| crystal | symmetry | case | experiment | theory | remark | result |
|---|---|---|---|---|---|---|
| In2H2Cl3F | Fmmm | - | - | GGA-PBE | - | volume 22.6 Å³ per atom |
| Ga₃InTe₂SeS | Cm, #8 | - | - | rev-vdW-DF2 | - | volume 28.4 Å³ per atom |
| ε-gallium telluride | - | 2D sheet, 2L | - | LDA | doubtful | conduction band minimum below the vacuum level 4.01 eV |
| Ga₂NAs | P3m1, #156 | neutral Ga monovacancy (3-fold site), simulation box of 36 atoms | - | r²SCAN | - | mean outward NN displacement Δr around the defect 0.494 Å; largest atomic shift in the host crystal 0.497 Å |
| beta-GaInO₃ | - | - | GaInO3 (P63/mmc): volume = 11.42 Å³/atom (diffraction) | MACE-MPA-0 (machine-learned potential) | - | volume 12.9 Å³ per atom |
| Sr2F3Cl | R3m | - | - | PET-MAD-S 1.6 (machine-learned potential) | - | volume 20.0 Å³ per atom |
| AlGa₄YN₆ | Cm, #8 | neutral Al self-interstitial, 36 atoms per supercell, pure elements as reference | - | r2SCAN+rVV10 | doubtful: it includes the strain energy of another functional's geometry | E_form 6.78 eV |
| Be₂Br₃Cl | Cm, #8 | - | - | LDA | - | CBM effective mass 0.30 m0 |
| cristobalite silica | P4₁2₁2, #92 | - | volume = 14.11 Å³/atom (10 K, diffraction) | non-SCC DFTB (tight binding) | - | volume 13.5 Å³ per atom |
| Al6SiGe | P-6m2 | - | - | PBE+D3(BJ) | - | enthalpy of formation 0.10 eV atom⁻¹ |
| rock salt barium selenide | - | - | volume = 35.94 Å³/atom (diffraction) | PBEsol+D3 | - | volume 34.6 Å³ per atom |
| Sn₂S₃Se | P3m1, #156 | neutral H at an interstitial site, 24 atoms per supercell, pure elements as reference | - | PBE+D3(BJ) | - | E_form 0.53 eV |
| rutile SnO2 | P42/mnm | (001) surface, 8.0 Å film | bulk SnO2 (P42/mnm): optical gap = 3.63 eV (powder, diffuse reflectance) | HSE06@PBE | - | theoretical direct band gap 2.168 eV |
| MoWO₆ | Pm, #6 | - | - | vdW-DF-C09 | - | volume 12.2 Å³ per atom |
| CoNi2Si6 | Immm | (100) surface, 7.6 Å film | - | vdW-DF-C09 | - | DOS within ~0.2 eV of E_F 0.279 states/eV per atom |
| KMnO2 | Pnma | - | - | GGA-PBEsol | - | lattice parameter a 12.65 Å; lattice constant b 2.854 Å; cell parameter along the c axis 6.213 Å |
| Bi2Te3 | R-3m | sheet, 3 layers | - | r2SCAN+rVV10 | - | CBM effective mass 0.10 m0 |
| calcium fluoride | - | (010) thin film, slab thickness of about 7 Å | - | GGA-PBEsol | - | lattice parameter a 5.908 Å; lattice constant b 6.959 Å; mean NN distance 2.234 Å; thickness d from the bottommost to the topmost atom 6.037 Å |
| magnesium oxide | I4/mmm, #139 | substitutional P impurity at the O site, biaxial ε_∥ = +0.8% on (001), doping level 1/27 | - | GGA-PBE | - | ΔE_sub 9.27 eV |
| AlIn₂N₃ (1 0 0) surface | Cmc2₁, #36 | slab thickness = 15.3 Å | - | HSE06@PBE | - | conduction band minimum below the vacuum level 4.15 eV |
| Au3Cu | Cmmm | - | - | optB86b-vdW | - | DOS within ~0.4 eV of E_F 0.282 states/eV per atom |
| TaZr₂C₂N (0 0 1) surface | I4/mmm, #139 | slab thickness = 13.7 Å | - | GGA-PBEsol | - | theoretical bandgap energy 0.00 eV |
| YNbO4 | P2/c | neutral Y vacancy, 24-atom cell, from the pure elements | - | SevenNet-l3i5 (machine-learned potential) | - | E_form 12.77 eV |
| Ga₂PAs | P3m1, #156 | substitutional Se impurity at the P site, 1 out of 9 | - | GGA-PBE | - | lattice parameter a 4.006 Å; cell parameter along the c axis 6.531 Å; mean distance between the dopant and its 4 nearest neighbours 2.592 Å; volumetric strain based on volume per atom 2.077 % |